Formula & Symmetry & System & experimental value & Theory & Cell volume per atom [Å³/atom] \\
\hline
Cd₂Mn₃O₈ & C2/m, no. 12 & under biaxial strain of -1.5% in the (010) plane & unstrained Cd2Mn3O8 (C2/m): volume = 11.22 Å³/atom (diffraction) & PET-OMat-S (machine-learned potential) & 11.6 \\
Mg2SSe & R-3m & - & - & PET-OMat-S (machine-learned potential) & 19.3 \\
Co₃Ni₄Sn₄ & P3m1, no. 156 & - & - & DFT-PBEsol & 14.1 \\
TaAsO & P2₁/c, no. 14 & - & - & DFT-r2SCAN & 15.5 \\